Crystal & Symmetry & System & Theory & Remark & Result & measured \\
\hline
ZnCd$_2$C$_3$N$_6$ & C2/m & +1% biaxial strain in the (010) plane & PET-MAD-S 1.6 (machine-learned potential) & - & volume 12.3 Å³/atom & - \\
Ge$_2$TeS$_2$Se & Cm & - & PET-OMAD-S+D3(BJ) (machine-learned potential) & doubtful: it relaxed to a cell whose proportions differ from the given one's by over 8% & volume 26.1 Å³/atom & - \\
In$_2$AlNSb$_2$ & P3m1 & at 2 GPa & HSE12s & - & theoretical band gap 0.00 eV & - \\
BeGaAlSe$_4$ & I$\bar{4}$ & +1.6% biaxial strain in the (001) plane & B3LYP+SOC & - & volume 24.0 Å³/atom & - \\
Mg$_4$SnSe$_2$Te$_3$ & R3m & +2% biaxial strain in the (0001) plane, other dimensions held & DFT-r2SCAN & - & mean distance to the nearest neighbour 2.944 Å; shortest distance from Te to its first shell of neighbours 2.972 Å; longest distance from Te to its first shell of neighbours 3.169 Å & - \\
V2Al3Zn3 & C222 & - & DFT-PBEsol & - & energy of formation -0.08 eV/atom & - \\
LiTi2Ir3 & P4/mmm & - & DFT-PBEsol & without LO-TO splitting & top optical phonon 545 cm-1 & - \\
Hf$_3$N & P6$_3$22 & - & HSE12s & - & volume 17.5 Å³/atom & - \\
CuSc$_2$ZrO & P4/mmm & - & DFT (LDA) & - & energy of formation -1.41 eV/atom & - \\
chalcostibite CuSbS2 & Pnma & +2.4% biaxial strain in the (100) plane & N12-SX & - & theoretical smallest direct gap 1.383 eV & unstrained CuSbS2 (Pnma): smallest direct gap = 1.45 eV (powder, diffuse reflectance) \\
CaMnRhP$_2$ & I$\bar{4}$m2 & - & DFT-PBEsol & doubtful: it relaxed to a cell whose proportions differ from the given one's by over 8% & volume 14.9 Å³/atom & - \\
Ti$_6$CuRu$_2$Zn$_3$ & Cmmm & - & r2SCAN+rVV10 & - & density of states within about 0.4 eV of the Fermi level 0.670 states/eV per atom; energy of mixing from Ti2RuZn and Ti2CuZn in the P4/mmm structure 10.02 meV/atom & - \\
BaPtGa3 & I4mm & - & DFT-HSE06 & without LO-TO splitting & top optical phonon 179 cm-1 & - \\
V2MoTe6 & C2/m & -0.75% uniaxial strain along [010] & HSE06+D3(BJ) & - & volume 22.5 Å³/atom & - \\
HfTiTe4 & P2/m & at 6 GPa & optB88-vdW & - & lowest optical phonon at the zone centre (negative if imaginary) 85.80 cm⁻¹ & - \\
Sr$_4$PbTe$_3$Se$_2$ & Cm & - & DFT-PBEsol & doubtful & mean electron mass 0.39 m_e & - \\
chalcopyrite copper indium ditelluride & - & - & DFT-r2SCAN & without LO-TO splitting & top optical phonon 170 cm-1 & - \\
corundum-type Ti2O3 & R-3c & - & DFT (LDA) & - & density of states within about 0.2 eV of the Fermi level 0.542 states/eV per atom & - \\
Ta5WCN5 & P3m1 & - & DFT-PBEsol & - & volume 10.6 Å³/atom & - \\
Al$_2$Ga$_2$P$_2$AsSb & Pmm2 & - & MN15-L & - & mean electron mass 0.29 m_e & - \\
Zn$_3$InAlS$_6$ & R3m & - & r2SCAN+D3(BJ) & doubtful: the gap is so narrow that the bands may be inverted & hole mass (harmonic mean over directions) 0.342 m_e & - \\
Ni5In & P-62m & - & SevenNet-0 (machine-learned potential) & - & energy of formation -0.04 eV/atom & - \\
WC-type NbN & P-6m2 & +1.2% shear strain between [11-20] and [0001] & DFT-PBEsol & - & density of states within about 0.2 eV of the Fermi level 0.125 states/eV per atom; energy relative to the unstrained cell 1.120 meV/atom; shear stress 2.805 GPa & - \\
MgSb$_2$C$_2$ & P$\bar{3}$m1 & - & DFT-PBEsol & doubtful: it relaxed to a cell whose proportions differ from the given one's by over 8% & energy of formation 0.62 eV/atom & - \\
HfTiCu & I4mm & - & DFT-r2SCAN & - & lattice constant a 3.056 Å; lattice constant c 10.82 Å; density 9.522 g/cm³; mean distance to the nearest neighbour 2.725 Å & - \\
RbKNaTaSe$_4$ & I$\bar{4}$ & - & r2SCAN+D3(BJ)-ATM & - & theoretical band gap 2.48 eV & - \\
NiAgIn & F$\bar{4}$3m & - & DFT-r2SCAN & - & energy of formation 0.11 eV/atom & - \\
W$_2$CrMo$_3$ & Amm2 & - & DFT-HSE06 & - & theoretical band gap 0.00 eV & - \\
SrCu$_3$Ag$_2$ & P6/mmm & - & SevenNet-0 (machine-learned potential) & - & bulk modulus 71 GPa & - \\
CsSn2F5 & I4/mmm & on the lattice of CsPb2F5 & DFT-PBEsol & - & lowest optical phonon at the zone centre (negative if imaginary) -189.2 cm⁻¹; mean electronic relative permittivity 3.627; long-wavelength refractive index (mean over directions) 1.905; birefringence (extraordinary less ordinary index) -0.168 & - \\
CuSnF6 & P-1 & -4.5% uniaxial strain along [010], other dimensions held & DFT-r2SCAN & - & largest spin moment on one atom 0.816 μB; energy relative to the unstrained cell 3.769 meV/atom; uniaxial stress, positive in tension -2.189 GPa & - \\
BaRh$_3$B$_2$ & P6/mmm & - & DFT-PBEsol & - & density of states within about 0.2 eV of the Fermi level 0.312 states/eV per atom; shear modulus (Hill average) 101.0 GPa; Young's modulus (Hill average) 258.4 GPa; elastic constant C11 333.6 GPa; elastic constant C12 128.0 GPa; elastic constant C13 109.4 GPa & - \\